Calculated properties

As2Sb2STe5, atomically thin sheet; optB88-vdW; formation energy per atom 0.0 eV per atom
MnTiO3 in No. 161, external pressure of 4 GPa; PBEsol; mean atomic volume 10 Å3/atom [experiment: MnTiO3 (R-3) at ambient pressure: volume = 10.89 Å³/atom (diffraction)]